Calculated properties

Al2InPd5 (No. 55); r²SCAN+rVV10; crystallographic density Dx 9.67 g/cm3; energy above the lowest-energy combination of other phases 60 meV atom⁻¹; cohesive energy of the solid 4.75 eV per atom; density of states at the Fermi level 0.38 per eV per atom
Ge29Se27(401) surface (No. 8); r²SCAN+D4 (remark: perhaps lowered by a distortion); surface energy 0.22 J m-2
Ba3CoTa2O9 (barium cobalt tantalate) (No. 164); HSE; calculated Eg 3.53 eV
Al24OsRe23Si24 (No. 38); r²SCAN; modulus of rigidity 175 GPa; modulus of elasticity 416 GPa
In2VO8As (No. 59); r²SCAN; crystallographic density Dx 5.02 g/cm3; energy above the lowest-energy combination of other phases 5 meV atom⁻¹; cohesive energy of the solid 4.86 eV per atom
Ho2CaSrSb2Se2 (No. 139); r²SCAN; formation energy per atom -1.77 eV per atom
T1-pentamolybdenum trisilicide; r²SCAN; net spin moment 0.00 μB/atom
Cu2BiBS4 (No. 82); HSE; calculated Eg 1.59 eV
cubic barium stannate (No. 221); HSE; calculated smallest direct gap 2.95 eV; calculated band gap with SOC 2.51 eV [experiment: smallest direct gap 3.57 eV (cubic perovskite, single crystal, 300 K, STEM-EELS), band gap 2.97 eV (cubic perovskite, single crystal, 300 K, STEM-EELS)]
Sn5Mg3O13(100) surface (No. 2); r²SCAN+rVV10; surface energy 1.42 J m-2
CoSeS (No. 198); r²SCAN; bulk modulus B 105 GPa
MgSrB2O5 (No. 15); r²SCAN; mean atomic volume 10.8 A^3/atom